First-principles data

At the PBE0 level, lanthanum sulfide (La2S3) (Pnma, orthorhombic) shows a Debye temperature (Θ_D) of 305 K. Experiment gives La2S3 (Pnma) a Debye temperature of 317 K (α). At the B3LYP level, rock-salt TiN (Fm-3m) shows a Debye temperature (Θ_D) of 933 K. In the lab, it shows a Debye temperature of 636 K (B1, calorimetric, computed per mole of metal atoms, not per mole of all atoms, low-temperature specific heat). According to PBE0, bixbyite yttrium oxide has a Debye temperature (Θ_D) of 497 K. Experiment gives Y2O3 (Ia-3) a Debye temperature of 465 K (cubic, single crystal). At the HSEsol level, Mo3Sb7 (Im-3m) shows a Debye temperature (Θ_D) of 315 K. When Mo3Sb7 (Im-3m) is measured, the Debye temperature is 283 K (polycrystal, calorimetric, relaxation calorimetry). At the r2SCANh level, A15 V3Ga (Pm-3n) shows a Debye temperature (Θ_D) of 480 K. In the lab, V3Ga (Pm-3n) shows a Debye temperature of 310 K (A15, calorimetric). At the PBE0 level, α-Bi2O3 (P21/c) shows a Debye temperature (Θ_D) of 224 K. As measured, Bi2O3 (P21/c) has a Debye temperature of 316 K (α). According to HSE06+D3, rock-salt lead sulfide has a Debye temperature (Θ_D) of 241 K. When it is measured, the Debye temperature is 228 K. According to HSE06 hybrid DFT, marcasite-type chromium diantimonide has a Debye temperature (Θ_D) of 284 K. When it is measured, the Debye temperature is 281 K (orthorhombic marcasite, single crystal, calorimetric, heat capacity). At the HSEsol level, europium (Eu) (Im-3m, cubic) shows a Debye temperature (Θ_D) of 123 K. Measurements on Eu (phase not stated) find a Debye temperature of 118 K (low-temperature limit (0 K)). At the HSE06 hybrid DFT level, half-Heusler MnNiSb (F-43m, cubic) shows a Debye temperature (Θ_D) of 328 K. When it is measured, the Debye temperature is 312 K (bulk, from wave vector dependent scattering, inelastic neutron scattering). At the HSE06 hybrid DFT level, tetragonal thallium monoselenide (I4/mcm, tetragonal) shows a Debye temperature (Θ_D) of 129 K. In experiments on it, the Debye temperature is 180 K (tetragonal). According to r2SCANh, NaCl-type yttrium monosulfide has a Debye temperature (Θ_D) of 378 K. Experimentally, it has a Debye temperature of 358 K (single crystal, calorimetric, low-temperature specific heat). According to HSEsol, cubic aluminum phosphide has a Debye temperature (Θ_D) of 560 K. Measurements on AlP (F-43m) find a Debye temperature of 687 K (300 K). At the HSE06 hybrid DFT level, cubic vanadium monoxide shows a Debye temperature (Θ_D) of 663 K. Experiment gives VO (Fm-3m) a Debye temperature of 614 K. According to HSE06+D3, Ti2AlN (P63/mmc, hexagonal) has a Debye temperature (Θ_D) of 818 K. Experimentally, Ti2AlN (P63/mmc) has a Debye temperature of 761 K (211 MAX phase, calorimetric). According to HSEsol, L10 PtHg has a Debye temperature (Θ_D) of 205 K. In experiments on PtHg (tetragonal, P4/mmm), the Debye temperature is 206 K (199Hg Mössbauer recoil-free fraction). At the PBE0 level, tetraindium triselenide (In4Se3) (Pnnm, orthorhombic) shows a Debye temperature (Θ_D) of 177 K. Experiment gives it a Debye temperature of 198 K (from elastic constants, ultrasonic pulse-echo). At the HSE06 hybrid DFT level, platinum diarsenide (PtAs2) (Pa-3, cubic) shows a Debye temperature (Θ_D) of 394 K. In the lab, PtAs2 (Pa-3) shows a Debye temperature of 325 K (approximate). According to r2SCANh, AuBe5-type ZrNi5 has a Debye temperature (Θ_D) of 494 K. In the lab, it shows a Debye temperature of 485 K (AuBe5 type). At the r2SCANh level, ThCr2Si2-type LaPd2As2 shows a Debye temperature (Θ_D) of 283 K. When LaPd2As2 (I4/mmm) is measured, the Debye temperature is 261 K (ThCr2Si2 type, collapsed tetragonal, calorimetric). At the r2SCANh level, CsH2PO4 (P21/m) shows a Debye temperature (Θ_D) of 247 K. At the r2SCANh level, spinel manganese thiochromite shows a Debye temperature (Θ_D) of 404 K. At the B3LYP level, NaV2O4 (C2/c) shows a Debye temperature (Θ_D) of 483 K. According to B3LYP, cubic perovskite potassium tantalate has a Debye temperature (Θ_D) of 613 K. In the lab, KTaO3 (Pm-3m) shows a Debye temperature of 594 K (cubic perovskite, from elastic constants). At the HSEsol level, rhombohedral B4C (R-3m) shows a Debye temperature (Θ_D) of 1463 K. In experiments on it, the Debye temperature is 1370 K (calorimetric). According to HSE06 hybrid DFT, EuAuSb (P63/mmc) has a Debye temperature (Θ_D) of 200 K. At the HSEsol level, alpha-hafnium shows a Debye temperature (Θ_D) of 274 K. As measured, it has a Debye temperature of 252 K (low-temperature value). At the B3LYP level, half-Heusler titanium cobalt antimonide shows a Debye temperature (Θ_D) of 413 K. Experimentally, TiCoSb (F-43m) has a Debye temperature of 416 K (polycrystal, from elastic constants, from speeds of sound). At the B3LYP level, LiCa3OsO6 (R-3c, rhombohedral) shows a Debye temperature (Θ_D) of 467 K. According to HSEsol, lanthanum nickel carbide (LaNiC2) (Amm2, orthorhombic) has a Debye temperature (Θ_D) of 511 K. When it is measured, the Debye temperature is 445 K (orthorhombic Amm2, calorimetric, low-temperature specific heat). According to PBE0, NaI (Fm-3m) has a Debye temperature (Θ_D) of 160 K. As measured, NaI (Fm-3m) has a Debye temperature of 156.1 K (NaCl structure, from elastic constants). According to HSE06+D3, FeTe2O5Br (P21/c) (remark: D3 may have made this false; near a switch in D3) has a Debye temperature (Θ_D) of 252 K.